Calculated properties

Within rev-vdW-DF2, a free-standing 2D crystal of GeSb2Se2Te2 (strained +2.4% along both in-plane axes) is found to have a strain energy E_s of 7.938 meV atom⁻¹ and an avg. in-plane σ_2D (tension > 0) of 2.448 N/m.
Within DFT-PBE, TiNbSi4 [F222] (under uniaxial strain of -0.8% in the [100] direction) is found to have a mean atomic volume of 14 Å³/atom.
cubic K2SnBr6 [Fm-3m] (+1.6% biaxial strain in the (001) plane, other dimensions held) was studied in DFT-r2SCAN, where its m_e* equals 0.37 m_0.
SnZnO2 [P4mm] (at 2 GPa) was studied in PBE+D3(BJ), where its mean atomic volume equals 16 Å³/atom.
Within PBE0, SnSi4C5 [I-4m2] is found to have a calculated bandgap of 2.6 eV.
A free-standing 2D crystal of WMoS4 (strained -0.75% along both in-plane axes) was studied in TPSS, where its VBM depth below vacuum equals 5.8 eV.
Within r2SCAN+rVV10, GaAl2B3N6 [P3m1] (at 6 GPa) is found to have a unit-cell edge length a of 2.772 Å, a lattice parameter c of 14.29 Å, a density of 4.192 g/cm3, a mean NN distance of 1.713 Å, a distance from nitrogen to the closest atom in its first coordination shell of 1.556 Å and a longest N–neighbour distance in the first coordination sphere of 1.919 Å.
Within SCAN, LiNiAl2 [Fm-3m] (in the unit cell of LiIrAl2) is found to have an average DOS within approximately ±0.2 eV of the Fermi level of 0.248 states/eV per atom, a mean carrier speed at the Fermi energy of 9.633 10⁵ m/s and a largest atomic spin magnetic moment of 0.000 μB.
A free-standing 2D crystal of SnSSe was studied in DFT-PBEsol (remark: doubtful), where its VBM depth below vacuum equals 6.3 eV.
Within MACE-MPA-0+D3(BJ) (machine-learned potential), W2S3Se [P3m1] is found to have a mean atomic volume of 18 Å³/atom.
Within DFT-PBEsol, Ni4SiGe3 [Pm] is found to have a ΔE_f of -0.4 eV atom⁻¹.
IrPdGe [P4/nmm] was studied in DFT-r2SCAN, where its unit-cell edge length a equals 3.889 Å, its lattice parameter c equals 6.261 Å, its density equals 13.02 g/cm3 and its mean NN distance equals 2.415 Å.
Within DFT-PBEsol, BaSrHf2O6 [P4/mmm] (-3% biaxial strain in the (110) plane) is found to have a mean atomic volume of 13 Å³/atom.
Within PBE+D3(BJ), InTaS2Se2 [Pm] is found to have a distance from tantalum to the closest atom in its first coordination shell of 2.403 Å and a longest Ta–neighbour distance in the first coordination sphere of 2.689 Å.
BeCdHgSe3 [P3m1] was studied in PET-OMat-S (machine-learned potential), where its compression modulus equals 49 GPa.
Within PBEsol+U, NaLaHf2O6 [P4/mmm] (on the lattice of NaLaTi2O6) is found to have a m_e* of 0.50 m_0.
SnSi11 [Cm] was studied in PBE0@PBE, where its calculated bandgap equals 1.5 eV.
A free-standing 2D crystal of Sn2SO (strained +1% along both in-plane axes) was studied in PET-MAD-S 1.6+D3(BJ) (machine-learned potential), where its strain energy E_s equals 0.987 meV atom⁻¹ and its avg. in-plane σ_2D (tension > 0) equals 0.372 N/m.
Within WC, HfZr2TiO8 [C2/m] is found to have a calculated bandgap of 2.5 eV.
Within DFT-r2SCAN, Cd3ZnS4 [P-43m] (under 3 GPa) is found to have a calculated E_g^dir of 1.835 eV.
Within DFT-PBE, Li2MgMn3O8 [R-3m] (-1.6% biaxial strain in the (0001) plane) is found to have a strain along the (0001) plane normal of 0.887 %.
rocksalt sodium iodide was studied in GW (G₀W₀@PBE), where its calculated bandgap equals 5.5 eV. Measurements on NaI (Fm-3m) find a band gap of 5.9 eV (at an uncertain temperature).
Within SevenNet-0 (machine-learned potential), Hf2ZrCN2 [C2] (-1.2% biaxial strain in the (001) plane) is found to have a mean atomic volume of 12 Å³/atom.
Ti3Mo4 [C2/m] was studied in SCAN (remark: doubtful: it includes the strain energy of another functional's geometry), where its ΔE_f equals -0.1 eV atom⁻¹.